Computed values

When Ca2NiN2 in I4/mmm is calculated with r2SCAN+rVV10, the mean atomic volume is 15.1 Å³ per atom. In experiments on Ca2NiN2 (I4/mmm), the volume is 15.56 Å³/atom (297 K, diffraction).
When NaCr2F6 in P-31c is calculated with PBE, the maximum local magnetic moment is 2.89 μB, the volume magnetization μ0M is 0.74 T, the spin polarization ratio at the Fermi energy (absolute value) is 100 % and the lowest energy among non-FM spin configurations, referenced to FM is 39 meV per magnetic atom.